[MACE-MPA-0 (machine-learned potential)] TiOF2 [P4/mmm], at a pressure of 3 GPa: volume = 14 Å³ per atom
[r2SCAN0] Sn2LaNaO6 [Fm-3m], at a pressure of 5 GPa: theoretical band gap = 5.2 eV
[DFT (PBEsol)] 2H-WSe2: theoretical smallest direct gap = 1.552 eV; vs expt.: smallest direct gap = 1.71 eV (2H, 77 K, A exciton transition energy, exciton binding not added)
[DFT (PBEsol)] Hf2BiNaO6 [Fm-3m]: formation energy = -2.6 eV per atom
[DFT (PBEsol)] Ti2LaKO6 [Amm2]: volume = 12 Å³ per atom
[PET-MAD-S 1.6+D3(BJ) (machine-learned potential)] wurtzite HgTe, -1.5% isotropic strain within the (11-20) plane (remark: without LO-TO splitting): highest zone-center phonon = 146 cm⁻¹; vs expt.: HgTe (zinc blende, F-43m): highest zone-centre phonon = 116 cm⁻¹ (film, 1.5 K, resonant Raman scattering)
[DFT (PBE)] ZrTi7Si8 [Amm2], -2.4% biaxial strain in the (100) plane: density of states within about 0.4 eV of the Fermi level = 0.591 states/eV per atom
[DFT (PBE)] PdCo6 [C2/m], -1% isotropic strain within the (100) plane: theoretical band gap = 0.0 eV
[DFT (PBEsol)] VTa3C2 [P6_3/mmc]: magnetic moment = 0.2 μB per atom
[MACE-MPA-0 (machine-learned potential)] InScYN3 [I4mm]: bulk modulus = 145 GPa
[DFT (r2SCAN)] NbW2VC4 [Pmm2], at a pressure of 5 GPa: volume = 10 Å³ per atom
[DFT (PBEsol)] FeCu2SiTe4 [Fmm2], -1.6% isotropic strain within the (001) plane: magnetic moment = 0.0 μB per atom
[DFT (LDA)] AlB2-type YB2, -0.75% strain applied along the [1-100] axis: density of states within about 0.2 eV of the Fermi level = 0.332 states/eV per atom, mean Fermi velocity = 6.008 10⁵ m/s, energy relative to the unstrained cell = 0.812 meV/atom, uniaxial stress, positive in tension = -2.718 GPa
[DFT (PBE)] Hf3WS4Te4 [P3m1], in the WMo3S4Te4 lattice: theoretical band gap = 0.0 eV
[DFT (PBE)] SnGa2Co12Ir [P4/mmm]: formation energy = 0.0 eV per atom
[SevenNet-0 (machine-learned potential)] Sn2Hf2S7Se [Cm], +1% isotropic strain within the (001) plane: volume = 24 Å³ per atom
[DFT (r2SCAN)] CdO [Fm-3m]: shear modulus (Hill average) = 51.87 GPa, Young's modulus (Hill average) = 139.5 GPa, elastic constant C11 = 220.3 GPa, elastic constant C12 = 114.2 GPa, elastic constant C44 = 51.08 GPa, Poisson's ratio (Hill average) = 0.345
[MACE-MPA-0 (machine-learned potential)] LiNaI2O6 [Pc]: formation energy = -1.1 eV per atom
[DFT (PBE)] Cu4OS [P-43m], -2% uniaxial strain along [111] (remark: doubtful): uniaxial stress, positive in tension = -0.281 GPa
[GFN1-xTB (tight binding)] B4N3As [Pmm2]: volume = 8 Å³ per atom
[PBE+D3(BJ)] HfSe2 [P6_3/mmc]: bulk modulus = 39 GPa
[EAM (force field)] Co2Au3 [R-3m]: volume = 15 Å³ per atom
[MACE-MPA-0 (machine-learned potential)] Nb2LiNaO6 [Cmmm]: shear modulus (Hill average) = 91.32 GPa, Young's modulus (Hill average) = 223.2 GPa, Poisson's ratio (Hill average) = 0.222, longitudinal speed of sound in a polycrystal = 7.743 km/s, transverse speed of sound in a polycrystal = 4.629 km/s, elastic Debye temperature = 663.5 K
[PW91] PbCuZr [P6_3/mmc], -1.2% isotropic strain within the (0001) plane: theoretical band gap = 0.0 eV